F1 O2 Sb1 [No. 14] | r2SCAN+rVV10 | theoretical band gap 2.20 eV
Ba3 Ca3 Li8 N12 Si4 [No. 12] | DD-r2SCANH with spin-orbit coupling | theoretical band gap 3.63 eV
As2 Mn3 O8 [No. 14] | HSE06 | theoretical band gap 3.25 eV
B1 Se1 [No. 166], start: r²SCAN | GW (G₀W₀@r2SCAN) | theoretical band gap 3.04 eV
Al2Ge3O9 [P321] | HSE06 | theoretical band gap 5.73 eV
S25 Ta3 V10 [No. 164] | HSE06 | theoretical band gap 0.00 eV
C23 Ca12 Si1 [No. 6] | r2SCANh | theoretical band gap 2.14 eV
α-CaSiN2 | r2SCAN | theoretical band gap 4.07 eV; vs expt.: optical gap = 4.5 eV (at an unstated temperature, by diffuse reflectance)
O12 Si5 Sn2 [No. 121] | r2SCAN | theoretical band gap 4.20 eV
Zr2Ru2C3 [C2/m] | PBE0 | theoretical band gap 0.00 eV
K2CuAs [Cmcm] | an optimally tuned hybrid with spin-orbit coupling | theoretical band gap 2.33 eV
Au1 In1 Th1 [No. 216] | r2SCANh | theoretical band gap 0.56 eV
Au2 C2 Zr3 [No. 166] | r2SCAN | theoretical band gap 0.00 eV
La1 Mg1 O6 Sb1 Sr1 [No. 4] | HSE06 | theoretical band gap 5.54 eV
Ga1 O6 Sc1 Ti1 Zn1 [No. 2] | DD-RSH-CAM with spin-orbit coupling | theoretical band gap 6.20 eV
TaPd10Cu4 [Immm] | r2SCAN | theoretical band gap 0.00 eV
As1 Ca2 Cs2 Sb1 [No. 51] | HSE06 | theoretical band gap 2.14 eV
Au1 Rb1 [No. 221] | r2SCAN | theoretical band gap 0.54 eV
ordered Hg17.5Cd0.5O19 [No. 1] | HSE06 | theoretical band gap 2.46 eV
Co1 K1 O2 [No. 129] | r2SCAN | theoretical band gap 1.42 eV
Be1 F4 Pb1 [No. 62] | G0W0 with spin-orbit coupling | theoretical band gap 8.03 eV
YAl3S6 [P4/ncc] | HSE06 | theoretical band gap 3.97 eV
NaMoSe2 [P-1], no spin | HSE06+D3 | theoretical band gap 1.24 eV
Mg3Ni(O2)4 [R-3] | r2SCAN+U | theoretical band gap 3.95 eV